Calculations on C4H8N10O8 (P-1) (at 2 GPa) with PET-OMat-S+D3(BJ) (machine-learned potential) yield an atomic volume of 9.0 Å^3/atom. As measured, C4H8N10O8 (P-1) at ambient pressure has a volume of 9.79 Å³/atom (296 K, diffraction).
With PBEsol, we obtain for VWAl (P3m1) an atomic volume of 14.5 Å^3/atom.
Calculations on Fe2ThSi2 (I4/mmm) with r2SCAN yield an atomic volume of 15.6 Å^3/atom.
With r2SCAN, we obtain for rock-salt YSb (Fm-3m) an atomic volume of 30.0 Å^3/atom. As measured, it has a volume of 29.28 Å³/atom (diffraction).
With PET-OMAD-S (machine-learned potential), we obtain for FeSi (Pm-3m) (-0.5% uniaxial strain along [001]) an atomic volume of 10.2 Å^3/atom.
Calculations on Cu4Ni3Rh (I4/mmm) with r2SCAN (remark: doubtful) yield an atomic volume of 11.4 Å^3/atom.
Calculations on Fe3Mn (P63/mmc) with PBEsol (remark: doubtful) yield an atomic volume of 10.0 Å^3/atom.
With PET-OMat-S (machine-learned potential), we obtain for cubic Laves phase Al2U (+1.6% uniaxial strain along [001]) an atomic volume of 19.4 Å^3/atom.
With PBEsol, we obtain for OsMoKO6 (P-31c) (remark: doubtful) an atomic volume of 15.5 Å^3/atom.
Calculations on Al5Ga3N4As4 (Cm) with r2SCAN yield an atomic volume of 16.6 Å^3/atom.
With BEEF-vdW, we obtain for BaTeSe2 (P4mm) an atomic volume of 32.8 Å^3/atom.
Calculations on Li3RbS2 (C2/m) with AM05 yield an atomic volume of 20.9 Å^3/atom.